## monoclinic MnRu5Sn6 (space group #12)
r²SCAN results
DOS near E_F (about ±0.4 eV): 0.620 states/eV per atom
near-E_F spin polarization: -21.10 %
G_VRH: 65.85 GPa
Hill-averaged Young's modulus: 170.8 GPa
highest spin moment of any atom: 3.772 μ_B
Hill-averaged Poisson ratio: 0.297

## Nb2PtAl3 (space group P63/mmc)
SevenNet-l3i5 (machine-learned potential) results
bulk modulus K: 170 GPa

## Ta3Ru4Zn (space group R-3m), on the lattice of V3Ru4Zn
PET-OMat-S (machine-learned potential) results
G_VRH: 137.0 GPa
Hill-averaged Young's modulus: 369.9 GPa
single-crystal elastic constant C11: 622.0 GPa
single-crystal elastic constant C12: 314.7 GPa
single-crystal elastic constant C13: 293.1 GPa
single-crystal elastic constant C33: 654.3 GPa

## orthorhombic magnesium silicon nitride (space group #33), +1.6% strain along [001], no Poisson relaxation
r²SCAN results
electron band mass: 0.36 m₀

## Mg2SeS (space group P-4m2), -3% uniaxial strain along [100]
HSE06 results
V/N: 24.1 A^3/atom

## Pt3PdNi4 (space group Pmm2)
EAM (force field) results
bulk modulus K: 207 GPa

## Rb2Al2BiAsH2 (space group Pm), -2.4% uniaxial strain along [010], other dimensions held
r²SCAN results
E_strain: 3.427 meV per atom
applied uniaxial stress (σ > 0 for tension): -1.724 GPa

## RbKNaP (space group P63mc)
PBEsol results
bulk modulus K: 17 GPa

## orthorhombic IrPb (space group #63)
r²SCAN results
V/N: 21.1 A^3/atom
measured: IrPb (P63/mmc): volume 19.21 Å³/atom (diffraction)

## WS2F2 (space group Cmcm)
r²SCAN+rVV10 results
remark: doubtful: two programs disagree under rev-vdW-DF2
V/N: 20.2 A^3/atom

## trigonal Tl2CuNiCl6 (space group #164)
PET-OMat-S (machine-learned potential) results
remark: without LO-TO splitting
top zone-centre optical mode: 256 cm^-1

## germanium-III, under biaxial strain of +3% in the (100) plane, other dimensions fixed
PBEsol results
median of the optical transition energies: 1.835 eV
E_strain: 15.59 meV per atom
average in-plane stress (tensile positive): 3.829 GPa